r2SCAN predicts that the aluminum titanium tantalum oxide AlTiTaO6 [P4_2nm] has a computed Eg of 2.5 eV.

HSE06 predicts that the silver gold bromide AgAuBr4 [C2/c] has a computed Eg of 1.3 eV.

HSE06 predicts that the sodium platinum iodide Na2PtI6 [P-31m] has a computed Eg of 1.5 eV.

HSE06+D3 predicts that Tl2CuNiFeS4 [P4222] has a computed Eg of 1.2 eV.

r2SCAN predicts that the protactinium platinum germanide PaPtGe [P6_3/mmc] has a computed Eg of 0.0 eV.

HSE06 gives BaTbAgS3 [C2/m] (remark: 4f levels left out) a computed Eg of 1.8 eV.

HSE06 gives CsAuBrCl2 [I4/mcm] a computed Eg of 0.0 eV.

G0W0 with spin-orbit coupling gives the sodium silver fluoride NaAgF4 [C2/m] a computed Eg of 5.1 eV.

HSE06 predicts that Cs2YSb2 [Immm] has a computed Eg of 0.6 eV.

r2SCAN gives BeIn2S4 [Pc] (no spin) a computed Eg of 2.3 eV.

r2SCANh predicts that SrAlSiH [P3m1] has a computed Eg of 1.3 eV. As measured, it has an optical gap of 0.63 eV (at an unstated temperature, by optical absorption).

PBE predicts that picotpaulite (TlFe2S3) has a computed Eg of 0.5 eV.

r2SCANh predicts that half-Heusler LiMgSb [F-43m] has a computed Eg of 1.7 eV.

an optimally tuned hybrid predicts that antifluorite K2O has a computed Eg of 4.3 eV.

r2SCAN predicts that the La-Pt compound La2Pt [P2_1/c] has a computed Eg of 0.0 eV.

HSE06 with spin-orbit coupling gives CaBi2Te2Se2 [R-3m] a computed Eg of 0.3 eV.